Calculated properties

With WC, we obtain for alpha-Ta2C (P-3m1) (-1% biaxial strain in the (0001) plane) a calculated band gap of 0.00 eV. In the lab, unstrained Ta2C (P-3m1) shows a band gap of 0 eV (a metal, no gap).
With mBJ, we obtain for Ag4TeO5 (P-1) a calculated band gap of 0.70 eV.
With GGA-PBEsol, we obtain for BCT-ZnO (at 4.5 GPa) a calculated band gap of 0.75 eV. As measured, ZnO (P63mc) at ambient pressure has a band gap of 3.2 eV (300 K).
Calculations on SnAgCa2 (Amm2) with GGA-PBEsol yield a calculated band gap of 0.00 eV.
Calculations on Hf2TiO6 (C222) (+2.4% shear strain between [100] and [010]) with HSEsol yield a calculated band gap of 5.98 eV.
Calculations on Pb2TiSnO6 (Amm2) (+6.75% shear strain between [001] and [010]) with MS2 yield a calculated band gap of 2.13 eV.
Calculations on AlScYLaO6 (R3) (+2.4% biaxial strain in the (10-10) plane, other dimensions held) with GGA-PBE yield a calculated band gap of 4.38 eV.
With DFT-LDA, we obtain for Y2Mg3Cd5 (Amm2) a calculated band gap of 0.00 eV.
With DFT-LDA, we obtain for double perovskite NbYBa2O6 (+1% biaxial strain in the (111) plane, other dimensions held) a calculated band gap of 2.85 eV. When unstrained NbYBa2O6 (Fm-3m) is measured, the band gap is 3.8 eV (powder, diffuse reflectance).
Calculations on AlPN2 (C2/m) with rev-vdW-DF2 yield a calculated band gap of 1.26 eV.
Calculations on Zr3Mo3Si2 (R32) with PBEsol+SOC yield a calculated band gap of 0.00 eV.
With HSE06@PBE, we obtain for CdCl2 (R-3m) (+3% biaxial strain in the (0001) plane) a calculated band gap of 4.47 eV. Experimentally, unstrained CdCl2 (R-3m) has a band gap of 6.4 eV (single crystal, near-normal-incidence reflectance).
Calculations on PdNiSi2 (Pmn21) (+3.6% shear strain between [001] and [100]) with PW91 yield a calculated band gap of 0.00 eV.
With AM05, we obtain for SnPbO3 (P4mm) a calculated band gap of 1.07 eV. In the lab, SnPbO3 (Fd-3m) shows a band gap of 2.8 eV (powder, UV-vis diffuse reflectance).
Calculations on PtSi (F-43m) with GGA-PBEsol yield a calculated band gap of 0.00 eV. As measured, PtSi (phase not stated) has a band gap of 0 eV (metallic, no gap).
Calculations on Mg2STe (P3m1) with HSE yield a calculated band gap of 2.38 eV.
With HSE06@PBE, we obtain for PtRbCsI6 (F-43m) (-1.6% biaxial strain in the (111) plane) a calculated band gap of 1.13 eV.
Calculations on Pt6Ge2Si (P-6) (-2.4% biaxial strain in the (11-20) plane) with DFT-LDA yield a calculated band gap of 0.00 eV.
With HSEsol, we obtain for Sn3TiO8 (Immm) (-1.5% uniaxial strain along [100]) a calculated band gap of 3.41 eV.
With HSE06@PBE, we obtain for Al3GaN4 (P-43m) (+1% biaxial strain in the (001) plane) a calculated band gap of 4.50 eV. Experiment gives Al3GaN4 (alloy, P63mc) a band gap of 5.2 eV (film, doped, 295 K, photoluminescence).
With WC, we obtain for In2TeS (R-3m) (at 0.5 GPa) a calculated band gap of 0.00 eV.
With HSE06@PBE, we obtain for RbCsI8 (Pc) a calculated band gap of 2.61 eV.
Calculations on GeSiO4 (I-4) (+1.5% biaxial strain in the (110) plane, other dimensions held) with GGA-PBE yield a calculated band gap of 4.41 eV.
Calculations on SnZrPb2O6 (Amm2) (+2% biaxial strain in the (001) plane, other dimensions held) with GGA-PBE yield a calculated band gap of 2.20 eV.
Calculations on Ga4TeSe2S (P3m1) (P3m1 order with 25% unlike pairs) with r2SCAN+D4 yield a calculated band gap of 0.98 eV.
With PBEsol+U, we obtain for MgHgPtGd (F-43m) (at 3 GPa) a calculated band gap of 0.00 eV.
Calculations on NbOCl3 (P-421m) (+3.6% uniaxial strain along [100], other dimensions held) with r2SCAN+D3(BJ) yield a calculated band gap of 3.19 eV.
Calculations on SnZrSe4 (P-3m1) with PBE0@PBE yield a calculated band gap of 1.56 eV.
Calculations on GePb4C (Cm) with GGA-PBE yield a calculated band gap of 0.00 eV.
With GGA-PBEsol, we obtain for AlGa2In3Sb6 (Cm) (+0.75% biaxial strain in the (001) plane) (remark: doubtful: the gap is so narrow that the bands may be crossed or inverted) a calculated band gap of 0.03 eV.
With GGA-PBE, we obtain for cubic double perovskite WCaSr2O6 (at 8 GPa) a calculated band gap of 2.87 eV. Measurements on WCaSr2O6 (P21/c) at ambient pressure find an optical gap of 3.6 eV (at room temperature, from the onset of optical absorption).
Calculations on WVSeTe3 (P3m1) with rev-vdW-DF2 yield a calculated band gap of 0.00 eV.